NaF (space group Fm-3m), on the lattice of AgF | revPBE+SOC | calculated Eg: 5.8 eV [experimental value: unstrained NaF (Fm-3m): band gap 11.9 eV]
hexagonal close-packed Os, (11-20) plane strained biaxially by +3% | DFT (PBEsol) | calculated Eg: 0.0 eV [experimental value: unstrained Os (P63/mmc): band gap 0 eV (a metal, no gap)]
ordered Mg0.5Zn0.5O (space group P-6m2), (10-10) plane strained biaxially by -0.5% | HSE06@PBE | calculated Eg: 3.0 eV [experimental value: Mg0.5Zn0.5O (alloy): band gap 4.5 eV (film, metastable solid solution)]
Ti2CrN3 (space group Immm) | optB86b-vdW | calculated Eg: 0.0 eV
Nb7V (space group P2/m), +2.4% uniaxial strain along [010] | RPBE | calculated Eg: 0.0 eV
MgZn2O3 (space group P63mc) | LAK | calculated Eg: 2.1 eV [experimental value: MgZn2O3 (alloy, P63mc): band gap 3.99 eV (film, optical transmission)]
Li2TaNbO6 (space group R3), -4.5% uniaxial strain along [11-20] | HSE06 hybrid DFT | calculated Eg: 4.9 eV
Ga4TeSe2S (space group P3m1) | HSE06@PBE | calculated Eg: 1.3 eV
Ni2NBr (space group P3m1) | DFT (PBEsol) | calculated Eg: 0.0 eV
TiSi (space group Cmmm), pressure: 5 GPa | DFT (PBEsol) | calculated Eg: 0.0 eV [experimental value: TiSi (Pnma) at ambient pressure: band gap 0 eV (metallic, no gap)]
ordered Ba0.5Sr0.5ZrO3 (space group Amm2), uniaxial [010] strain of -1.5% | DFT (PBEsol) | calculated Eg: 3.1 eV
InGa2As3 (space group I-4m2) | HSE06 hybrid DFT | calculated Eg: 0.9 eV
ordered Ta0.5Nb0.5P (space group Pc), (001) biaxial strain, ε∥ = +2%, ε⊥ = 0 | DFT (PBEsol) | calculated Eg: 0.0 eV
rock-salt PbSe, relaxed from the rocksalt structure | r²SCAN+rVV10+SOC | calculated Eg: 0.0 eV [experimental value: band gap 0.28 eV (direct)]
β-K2SO4-type Ba2SiO4, pressure: 4 GPa | HSE06@PBE | calculated Eg: 6.7 eV
MnSiSb2 (space group P3m1) | DFT (PBE) | calculated Eg: 0.0 eV